Simulation summary

| Formula | Symmetry | Case | Method | Result | observed |
|---|---|---|---|---|---|
| AlCo | P4/mmm | - | optB88-vdW | B0 185 GPa | AlCo (Pm-3m): bulk modulus = 162 GPa |
| InGa2As3 | Cmc21 | (110) facet, 12.0 Å film | DFT-PBEsol | mean nearest-neighbour distance 2.460 Å; vertical distance between the film's topmost and bottommost nuclei 11.39 Å; minimum atomic pair distance r_min 2.386 Å | - |